Simulation summary

tetragonal BaPtAl3 in I4mm, #107 by optPBE-vdW => lowest optical-branch frequency at the BZ center (negative for an imaginary mode) 81.71 1/cm
trigonal Sr3Ag2Cd2P4 in P-3m1, #164 by PET-OMat-S (machine-learned potential) => c44 28.37 GPa, Poisson's ratio from the Hill-averaged bulk and shear moduli 0.252, longitudinal wave speed cL in a polycrystal 4.359 km/s, S-wave velocity of the polycrystalline material 2.509 km/s, Debye temperature from elastic wave velocities 287.3 K
monoclinic Nb10GaGe in C2/m, #12 by vdW-DF-cx => computed VBM–CBM gap 0.0 eV
Hf2ZrRh in P4/mmm by DFT-PBEsol => volume 19 A^3/atom
Li2ScGaS4 in I-4 by DFT-r2SCAN (remark: without LO-TO splitting) => highest optical phonon frequency at Γ 365 1/cm
tetragonal LiBr in P4_2/mnm, #136 by DFT-PBEsol => total (electronic + ionic) dielectric constant 5; vs measured: LiBr (NaCl type, Fm-3m): static permittivity = 13.2 (infrared reflectivity oscillator fit)
monoclinic Nb2AsP in Pc, #7, sheared by +1.8% between the [100] and [010] axes by DFT-HSE06 => computed VBM–CBM gap 0.0 eV
C15 TiCo2, (110) biaxial strain, ε∥ = +3%, ε⊥ = 0 by DFT-PBEsol => lowest optical-branch frequency at the BZ center (negative for an imaginary mode) -46.89 1/cm
trigonal MgCd3S4 in P3m1, #156 by DFT-PBEsol => computed minimum vertical band gap 1.424 eV
CsKPF6 in P3m1 by DFT-PBEsol (remark: doubtful) => volume 18 A^3/atom
tetragonal GaAl4Sb5 in I-4m2, #119 by optB86b-vdW => formation energy -0.1 eV/atom
orthorhombic Ca6SiGeO2 in Imm2, #44, P = 2 GPa by vdW-DF3-opt1 => volume 20 A^3/atom
In2AlPTe3 in Cm by DFT-PBEsol => formation energy -0.3 eV/atom
tetragonal Zr2PdCu3In2 in P-4m2, #115 by DFT-PBEsol => bulk modulus B 140 GPa
orthorhombic CaZnGa2 in Cmcm, #63 by DFT-PBEsol (remark: without LO-TO splitting) => highest optical phonon frequency at Γ 219 1/cm
monoclinic HfZr5Al3N3 in Cm, #8 by DFT-r2SCAN (remark: without LO-TO splitting) => highest optical phonon frequency at Γ 528 1/cm
rhombohedral InAlN2 in R-3m, #166, P = 7.5 GPa by DFT-r2SCAN => computed minimum vertical band gap 3.197 eV; vs measured: Al0.5In0.5N (alloy, wurtzite, P63mc): optical gap = 2.56 eV (film, sputtered on sapphire, degenerate n-type 10^20-10^21 cm-3, Burstein-Moss shifted)
tetragonal Co4Ni4AsP3 in I4mm, #107, P = 5 GPa by DFT-PBEsol (remark: without LO-TO splitting) => highest optical phonon frequency at Γ 490 1/cm
Sr2SeS5 in P1 by DFT-PBEsol (remark: doubtful) => mean high-frequency relative permittivity 7.414, static refractive index n(0) averaged over directions 2.723
tetragonal Mg3BN3 in P4/mmm, #123, P = 15 GPa by DFT-PBEsol => c11 369.1 GPa, c12 76.23 GPa, c13 85.45 GPa, c33 343.1 GPa, c44 -4.98 GPa
tetragonal Ca3Zn2Ga in P4/mmm, #123, (100) in-plane biaxial strain of +1% by WC => volume 24 A^3/atom
w-AlN, under uniaxial strain of +0.5% in the [0001] direction by PET-OMat-S (machine-learned potential) => volume 11 A^3/atom; vs measured: unstrained AlN (P63mc): volume = 10.43 Å³/atom (diffraction)
tetragonal AlB2N3 in I-4m2, #119 by PBE0-1/3 => computed VBM–CBM gap 6.1 eV
orthorhombic TaSi2 in Cmcm, #63 by r2SCAN+SOC => volume 15 A^3/atom; vs measured: TaSi2 (P6422): volume = 14.47 Å³/atom (diffraction)